Simulation summary

Crystal; Space group; Case; Method; Remark; Result; experiment
Cd2SeTe; R3m; (0001) plane strained biaxially by -3%; GGA-PBE; -; volume 31.8 Å³ per atom; -
AlP; R-3m; constrained to the GaP lattice; PET-OMat-S+D3(BJ) (machine-learned potential); -; bulk modulus 86 GPa; unstrained AlP (F-43m): bulk modulus 95 GPa
SrZrSe3; P6_3/mmc; -; GGA-PBEsol; -; volume 26.3 Å³ per atom; -
KBiSn2O6; Amm2; -; SevenNet-l3i5 (machine-learned potential); -; lowest optical phonon at the zone centre (negative if imaginary) 49.78 cm⁻¹; -
MgZnTe2; R3m; -; BLYP; -; volume 34.4 Å³ per atom; -
Cu2PbO2; C2/c; -; vdW-DF2; -; theoretical smallest direct gap 1.096 eV; band gap 1.7 eV (powder, optical measurement)
BaNiOSe; Cmcm; -; GGA-PBE; -; volume 20.5 Å³ per atom; -
6H-ZnS; -; under uniaxial strain of -3% in the [0001] direction; GGA-PBE; without LO-TO splitting; highest zone-center phonon 336 cm⁻¹; unstrained ZnS (F-43m): highest zone-centre phonon 278 cm⁻¹ (at 16 K, by Raman scattering)
NaLaHf2O6; I-42m; -; GGA-PBEsol; doubtful; formation energy -3.26 eV per atom; -
NbWS4; Cm; -; r2SCAN+D3(BJ); -; density of states within about 0.2 eV of the Fermi level 0.395 states/eV per atom; -
1T-WS2; P-3m1; -; AM05; doubtful: it includes the strain energy of another functional's geometry; energy relative to the R-3m structure 6.96 meV/atom; -
Sn3Ge4Se4Te3; R3m; (0001) plane strained biaxially by +1.6%; GGA-PBEsol; -; "lattice constant a 4.209 Å; lattice constant c 71.03 Å; density 6.150 g/cm³; mean distance to the nearest neighbour 2.870 Å; shortest distance from Ge to its first shell of neighbours 2.762 Å; longest distance from Ge to its first shell of neighbours 3.055 Å"; -
TiSiO4; I41md; -; GGA-PBEsol; -; formation energy -2.87 eV per atom; -
NbMoRu6; P4/mmm; -; PET-OMat-S (machine-learned potential); without LO-TO splitting; highest zone-center phonon 195 cm⁻¹; -
Ga2AlPAs2; I-4m2; -2.4% biaxial strain in the (100) plane; GGA-PBEsol; -; volume 21.2 Å³ per atom; -
TiPt3S4Se4; P2/m; -; rVV10; -; formation energy -0.55 eV per atom; -
Ni3In2PBr; R3m; (0001) plane strained biaxially by -1%; GGA-PBEsol; -; strain normal to the (0001) plane 0.749 %; -
HfTaSi; Ima2; constrained to the HfWSi lattice; WC; -; density of states within about 0.2 eV of the Fermi level 0.508 states/eV per atom; -
Sc5AlN6; P31m; -; GGA-PBEsol; -; "density 3.668 g/cm³; mean distance to the nearest neighbour 2.051 Å; lattice constant a 6.280 Å; lattice constant c 4.451 Å; mean distance from the Sc site to its 4 nearest neighbours 2.141 Å"; -
B2NP; Cmm2; under 3 GPa; PBE+D3(BJ); without LO-TO splitting; highest zone-center phonon 1253 cm⁻¹; -
phenacite-type Ge3N4; -; P63/m before relaxation; HSE06@PBE; -; theoretical smallest direct gap 3.611 eV; -
MgInAlO4; R3m; -; GGA-PBEsol; -; hole mass (harmonic mean over directions) 2.563 m_e; -
rutile-type IrO2; -; (001) plane strained biaxially by -0.75%; GGA-PBEsol; doubtful; mean in-plane stress, positive in tension -3.749 GPa; -
Ge4N4OS; Cm; under uniaxial strain of -1% in the [010] direction; SevenNet-0 (machine-learned potential); -; "energy relative to the unstrained cell 0.594 meV/atom; uniaxial stress, positive in tension -1.248 GPa"; -